Computed values

LiPd2Al4 (R-3m, no. 166) by PBEsol => atomic volume 15.2 Å³ per atom
MgNbO3 (R-3, no. 148) by r2SCAN => atomic volume 11.1 Å³ per atom
Sc3NiAl3Ge2 (P-62m, no. 189) by r2SCAN => atomic volume 16.9 Å³ per atom
YbGa2N2 (P6_3/mmc, no. 194) by r2SCAN => atomic volume 13.3 Å³ per atom
ordered Cd0.5Zn0.5P2 (Pc, no. 7) by r²SCAN+rVV10 => atomic volume 21.2 Å³ per atom
In2SeS2 (R-3m, no. 166) by r²SCAN+rVV10 => atomic volume 23.3 Å³ per atom
triclinic CaGe2O5 by r²SCAN+rVV10 => atomic volume 11.2 Å³ per atom; vs measured: volume 11.35 Å³/atom (diffraction)
ordered GeTe0.6Se0.2S0.2 (R3m, no. 160) by r²SCAN+rVV10 => atomic volume 24.9 Å³ per atom
Zr3BN (Cmcm) by r2SCAN => atomic volume 15.0 Å³ per atom
Ni(ClO3)2 (nickel chlorate) (Pa-3, no. 205) by r²SCAN+U => atomic volume 13.7 Å³ per atom
Nb3Tc4Ga2 (I4/mmm, no. 139) by PBEsol => atomic volume 15.2 Å³ per atom
LiYCd2Te4 (P-3m1) by r²SCAN+rVV10 => atomic volume 31.8 Å³ per atom
NiZn2 (Cmcm, no. 63) by r2SCAN => atomic volume 12.2 Å³ per atom
BaCaMgWN4 (P2_1/m, no. 11) by r2SCAN => atomic volume 15.5 Å³ per atom
Ca4AuTe3 (Pm-3m, no. 221) by r2SCAN => atomic volume 31.4 Å³ per atom
In8Pb2Bi (C2/m, no. 12) by r2SCAN => atomic volume 28.1 Å³ per atom
Zr3O3N2 (Cmcm, no. 63) by r2SCAN => atomic volume 14.3 Å³ per atom
FePdS (P21/m) by r2SCAN => atomic volume 14.3 Å³ per atom
kappa-gallium oxide by PBEsol => atomic volume 10.2 Å³ per atom; vs measured: Ga2O3 (C2/m): volume 10.44 Å³/atom (273 K, diffraction)
AgP2 (silver diphosphide) (P2_1/c, no. 14) by r2SCAN => atomic volume 18.9 Å³ per atom; vs measured: volume 18.76 Å³/atom (diffraction)
Li2ScAlS4 (C2) by r2SCAN => atomic volume 17.5 Å³ per atom
WMoAlB2 (Cmcm, no. 63) by r2SCAN => atomic volume 11.1 Å³ per atom
ScWB4 (Cmmm) by r2SCAN => atomic volume 9.9 Å³ per atom
CuSiB6 (P2_1/c, no. 14), no spin by HSE06 => atomic volume 8.9 Å³ per atom
Ca3HfSi2O9 (P2_1/c, no. 14) by r2SCAN => atomic volume 13.0 Å³ per atom; vs measured: volume 12.97 Å³/atom (diffraction)
VSi2O6 (C2/c, no. 15) by r²SCAN+U => atomic volume 11.4 Å³ per atom
Fe3Ni (P4/mmm, no. 123) by r2SCAN => atomic volume 11.6 Å³ per atom
MgGaON (Pca2_1, no. 29) by r²SCANh => atomic volume 11.6 Å³ per atom
SnTe2S8O18F6 (P-1, no. 2) by HSE06+D3 => atomic volume 16.9 Å³ per atom
InGaN2 (I-42d) by HSE06 => atomic volume 13.3 Å³ per atom
CdIn2Cl6 (P312) by r²SCAN+rVV10 => atomic volume 29.1 Å³ per atom
paracostibite (cobalt antimony sulfide) by r2SCAN => atomic volume 16.8 Å³ per atom; vs measured: volume 16.90 Å³/atom (diffraction)